DFT results

| compound | symmetry | system | functional | remark | result | experiment |
|---|---|---|---|---|---|---|
| double perovskite Ba2CdO6Te | - | neutral O vacancy defect (Vac(O)), simulation box of 30 atoms | HSE06 | doubtful | calculated widest gap in the density of states around E_F 0.523 eV | undoped Ba2CdO6Te (I4/m): band gap 3.3 eV (powder, diffuse reflectance) |
| Ti5Ru4Zn | P4/mmm | neutral Ti vacancy (site 1 of 3), 40-atom cell, from the pure elements | HSE06 | doubtful: it includes the strain energy of another functional's geometry | E_f 4.58 eV | - |